Calculated properties

Formula, Symmetry, Functional, Result, measured
CsGaHP3O10, Pca21, DFT-r2SCAN, valence-band separation E_v1 − E_v2 0.00 eV, -
Cs3GeTe3, C2/c, r²SCAN+rVV10, mean atomic volume 44 Å³ per atom, volume 43.44 Å³/atom (diffraction)